Calculated properties

B1WC run on Sc7NiI12 (R-3), neutral I interstitial, 40-atom cell finished: net spin moment of the cell = 1 μB, largest spin moment on one atom = 0.540 μB
HSE06 run on CoNi4Cu (P4/mmm) (remark: doubtful: it includes the strain energy of another functional's geometry) finished: formation energy = 0.03 eV per atom
GGA-PBEsol run on Sr2NiMoO6 (Fm-3m) finished: volume = 11.9 Å³ per atom; vs observed: Sr2NiMoO6 (I4/m): volume 12.16 Å³/atom (diffraction)
r²SCAN run on Al1 In3 N4 (Amm2, No. 38) finished: shear modulus (Hill average) = 57.58 GPa, Young's modulus (Hill average) = 152.2 GPa, energy of mixing from AlN and InN in the P42/mnm structure = 63.90 meV/atom, Poisson's ratio (Hill average) = 0.321, Vickers hardness (empirical estimate) = 8.694 GPa, longitudinal speed of sound in a polycrystal = 6.039 km/s
DD-r2SCANH run on ScOF (P41212), Se substituting for O, 1 in 16 finished: theoretical widest gap near the Fermi level = 6.157 eV, theoretical gap between filled and empty levels = 6.157 eV
PET-OMat-S (machine-learned potential) run on LaRhP (P63/mmc), (11-20) surface, 4.1 Å film finished: surface energy = 1.21 J/m²
GGA-PBEsol run on Ca2 Ge4 Pd1 Pt3 (P-4m2, No. 115), neutral palladium-on-platinum antisite defect (4-fold site), 30-atom host supercell, chemical potentials taken from the elemental phases (remark: doubtful: it relaxed to a cell whose proportions differ from the given one's by over 8%) finished: formation energy = 0.15 eV
mBEEF run on Ni12 P5 (P-1, No. 2) finished: density of states within about 0.4 eV of the Fermi level = 0.535 states/eV per atom
HSE06 run on Ga1 In4 P5 (I-4m2, No. 119), (100) surface plane, slab thickness = 8.2 Å finished: theoretical smallest direct gap = 1.977 eV; vs observed: bulk Ga0.2In0.8P (alloy, F-43m): band gap 1.54 eV (single crystal, 300 K, direct, absorption)
HISS run on Bi1 Cl6 Co1 Rb1 (P312, No. 149), (11-20) surface plane, slab thickness = 10.0 Å finished: ionization energy = 7.87 eV
HSE06 run on Co2 Ge1 Mn2 Si1 (P-6m2, No. 187), (11-20) surface plane, slab thickness = 7.9 Å (remark: doubtful: it includes the strain energy of another functional's geometry) finished: surface energy = 1.37 J/m²
HSE06 run on Cu1 Ir3 (C2/m, No. 12), neutral iridium vacancy defect (next to 3 Cu and 9 Ir), Ir-rich limit, 36-atom supercell (remark: doubtful: it includes the strain energy of another functional's geometry) finished: formation energy = 2.52 eV
HISS run on Fe1 V2 (P-3m1, No. 164), (11-20) surface plane, slab thickness = 8.1 Å finished: theoretical band gap = 0.00 eV
SOGGA run on Cl3 Co1 K1, slab cut parallel to the (10-10) plane, ~12 Å thick, indexed on the ordered crystal's axes finished: magnetic moment = 0.60 μB per atom
r2SCAN+SOC run on Bi1 Ca8 Sb5 (I-4, No. 82) finished: density of states within about 0.4 eV of the Fermi level = 0.554 states/eV per atom
r2SCAN+D3(BJ) run on Pt1 Se3 Ta1 Te1 (Cm, No. 8), ultrathin sheet, thickness of 4 layers finished: density of states within about 0.2 eV of the Fermi level = 0.554 states/eV per atom
HSE06 run on S1 Se1 Sn2 (R3m, No. 160), gallium incorporated on the tin sublattice (next to 3 S), 1/14 substitution (remark: doubtful: it includes the strain energy of another functional's geometry) finished: substitution energy = 0.21 eV
r²SCAN run on As1 Ba1 Cu1 (P213, No. 198), calcium incorporated on the barium sublattice, 1/16 substitution finished: lattice constant a = 6.689 Å, mean distance from the doped site to its 20 nearest neighbours = 3.768 Å, change in volume per atom = -0.589 %
r²SCAN run on Al6 C3 N2 (R-3m, No. 166), selenium incorporated on the carbon sublattice (6-fold site), 1/12 substitution (remark: doubtful) finished: net spin moment of the cell = 0.444 μB, largest spin moment on one atom = 0.020 μB
GGA-PBEsol run on Ag1 As1 Ga2 Se2 (I-4m2, No. 119), (100) surface plane, slab thickness = 10.0 Å finished: work function = 4.48 eV
r²SCAN run on MnGe4Se5, (100) film, about 9 Å thick, with Sn for the outermost Ge finished: electron affinity = 3.27 eV
GGA-PBEsol run on MnFe2Ni (P-6m2) (remark: doubtful) finished: bulk modulus = 256 GPa
HSEsol run on HfTiNi2 (R-3m), (11-20) surface, 8.3 Å film finished: density of states within about 0.2 eV of the Fermi level = 0.468 states/eV per atom
r²SCAN run on Ir2 Ni1 Si3 Ti3 (P-62m, No. 189) finished: density of states within about 0.4 eV of the Fermi level = 0.653 states/eV per atom, shear modulus (Hill average) = 73.31 GPa, Young's modulus (Hill average) = 196.9 GPa, elastic constant C11 = 317.2 GPa, elastic constant C12 = 206.3 GPa, elastic constant C13 = 145.8 GPa
r2SCAN+D3(BJ)-ATM run on Al1 As1 Ga2 Se3 (Cm, No. 8) finished: electron effective mass = 0.14 electron masses
r²SCAN run on Mo1 Ni2 Si2 (P4/mbm, No. 127), (100) surface plane, slab thickness = 6.7 Å finished: surface energy = 2.33 J/m²
BEEF-vdW run on O1 Sc4 Y1 (Cmcm, No. 63), tantalum incorporated on the yttrium sublattice, 1/4 substitution finished: substitution energy = 0.35 eV
r²SCAN run on Pt3 Ru4 (I4/mmm, No. 139), (110) surface plane, slab thickness = 3.8 Å finished: mean distance to the nearest neighbour = 2.519 Å, distance between the film's outermost nuclei = 1.997 Å, shortest distance between two atoms = 2.433 Å
optB88-vdW run on Mg1 Mo1 O6 Te1 (P21212, No. 18), ultrathin sheet, thickness of 2 layers finished: theoretical smallest direct gap = 3.216 eV
optPBE-vdW run on half-Heusler MgNiSb (F-43m, No. 216), silver incorporated on the magnesium sublattice, 1/8 substitution finished: substitution energy = 1.30 eV
PBEsol+D3 run on Au1 La3 S6 (P-1, No. 2), (110) surface plane, slab thickness = 10.7 Å (remark: doubtful: the cells may differ in a second way, such as a distortion that only some of them made, so their differences needn't come from the stated change) finished: electron affinity = 4.60 eV
rVV10 run on Bi2 In2 S1 Te5 (Pm, No. 6) finished: highest zone-centre vibration of the computed cell = 202.3 cm⁻¹, energy of mixing from BiInS3 and BiInTe3 in the R3m structure = 15.58 meV/atom